Simulation summary

Within LDA, anatase TiO$_{2}$ (space group I4$_{1}$/amd) is found to have a lattice constant a of 3.747 Å, a unit-cell edge length c of 9.466 Å, a crystal density of 3.991 g cm⁻³, a mean NN distance of 1.915 Å and a mean Ti–neighbor distance (6 nearest neighbors) of 1.933 Å. Experiment gives TiO2 (I41/amd) a = 3.785, c = 9.494 Å (powder XRD) and a density of 3.9 g/cm³ (anatase, theoretical density).

TiZrN2 (space group P-6m2) was studied in PBEsol, where its mean density of states in a window of roughly ±0.4 eV centred on E$_{F}$ equals 0.293 states/eV per atom.

Within PET-OMat-S (machine-learned potential), FeNiB$_{2}$ (space group Pmc2$_{1}$) is found to have a ΔH$_{f}$ of -0.30 eV atom⁻¹.

ordered Ta$_{0.5}$Nb$_{0.5}$SSe (space group P3m1) (4 + 4 superlattice) was studied in optB88-vdW (remark: doubtful), where its mean density of states in a window of roughly ±0.4 eV centred on E$_{F}$ equals 0.661 states/eV per atom.